Computed values

We ran PET-MAD-S 1.6 (machine-learned potential) on Hg4SSe2Te (space group P-4m2) and found that its bulk modulus is 45 GPa.
We ran rev-vdW-DF2 on K₄Se₃S (space group P3m1, #156) and found that its hole mass (harmonic mean over directions) is 0.824 m_e.
When H₂InCl₅ (space group P1, #1) is calculated with rVV10, the lowest optical phonon at the zone centre (negative if imaginary) is 50.89 cm⁻¹.
When BaSr₃Si₈ (space group R32, #155) is calculated with DFT (r2SCAN), the shear modulus (Hill average) is 36.93 GPa, the Young's modulus (Hill average) is 92.27 GPa, the highest zone-centre vibration of the computed cell is 399.6 cm⁻¹, the energy of mixing from BaSi2 and SrSi2 in the P4332 structure is 2.573 meV/atom, the Poisson's ratio (Hill average) is 0.249 and the longitudinal speed of sound in a polycrystal is 5.525 km/s.
We ran evGW0@r2SCAN on Mg₂HgZn₅S₈ (space group P3m1, #156) and found that its computed band gap is 2.39 eV.
We ran SevenNet-l3i5 (machine-learned potential) on Nb₃Mo₂WRu₃Ni₃ (space group P1̄, #2) and found that its bulk modulus is 218 GPa.
We ran hybrid DFT (HSE06) on In₃Ga₂P₂Sb₃ (space group C2, #5) (+1.6% isotropic strain within the (010) plane) and found that its computed band gap is 0.70 eV.
When Al5P3Sb2 (space group Imm2) is calculated with PET-OMAD-S (machine-learned potential), the volume is 23.5 Å³ per atom.
When Be6S5O (space group P31m) (+1.6% biaxial strain in the (0001) plane) is calculated with DFT (r2SCAN), the volume is 13.3 Å³ per atom.
When Ru₂Al (space group P3̄m1, #164) is calculated with DFT (r2SCAN) (remark: not the ground state), the density of states within about 0.2 eV of the Fermi level is 0.317 states/eV per atom, the spin polarisation near the Fermi level is -18.74 % and the largest spin moment on one atom is 1.522 μB.
When Ca₃Al₂Se₆ (space group R3, #146) is calculated with DFT-PBEsol (remark: without LO-TO splitting), the highest zone-center phonon is 405 cm⁻¹.
When WO₃ (space group Pbcn, #60) (at 6 GPa) is calculated with r2SCAN+rVV10+SOC, the volume is 12.2 Å³ per atom. As measured, WO3 (P21/c) at ambient pressure has a volume of 13.24 Å³/atom (diffraction).
When WSiC₂ (space group R3m, #160) is calculated with sX-LDA, the density of states within about 0.2 eV of the Fermi level is 0.300 states/eV per atom and the mean Fermi velocity is 4.363 10⁵ m/s.
When spinel Ge₃N₄ (uniaxial [001] strain of -1%) is calculated with Hartree-Fock, the volume is 9.6 Å³ per atom.
When NiAs-type MgTe (+0.5% isotropic strain within the (0001) plane) is calculated with DFT (r2SCAN), the strain normal to the (0001) plane is -0.258 %.
When RbAlSe₂ (space group I4/mcm, #140) is calculated with DFT-PBEsol, the density is 4.115 g/cm³, the mean distance to the nearest neighbour is 2.631 Å, the lattice constant a is 8.207 Å, the lattice constant c is 6.481 Å and the mean distance from the Rb site to its 10 nearest neighbours is 3.447 Å.
When K₄SeSO₆ (space group P3m1, #156) (biaxially strained by -3% in the (0001) plane, cell otherwise fixed) is calculated with hybrid DFT (HSE06), the computed smallest direct gap is 5.948 eV.
We ran DFT (LDA) on MgHfPtZn (space group F4̄3m, #216) and found that its bulk modulus is 158 GPa.
We ran DFT (r2SCAN) on ZnV4GaC2 (space group P-6m2) (on the lattice of MgV4GaC2) and found that its computed band gap is 0.00 eV.
When YScCS (space group P6̄m2, #187) is calculated with DFT-PBEsol, the bulk modulus is 122 GPa.
When Co₂AlSi (space group Fm3̄m, #225) is calculated with DFT-PBEsol, the bulk modulus is 221 GPa.
We ran DFT-PBEsol on HfZrPd₂ (space group Pmmm, #47) (keeping the HfZrAu₂ lattice) and found that its phonon-limited resistivity at 300 K is 27.1 μΩ cm.
We ran PET-OMat-S (machine-learned potential) on Ni₂AgSn (space group P6₃/mmc, #194) and found that its shear modulus (Hill average) is 31.51 GPa, its Young's modulus (Hill average) is 86.79 GPa, its elastic constant C11 is 177.5 GPa, its elastic constant C12 is 129.1 GPa, its elastic constant C13 is 66.75 GPa and its elastic constant C33 is 185.0 GPa.
We ran DFT (r2SCAN) on FeCo₂PtN (space group P4/mmm, #123) and found that its volume is 11.0 Å³ per atom.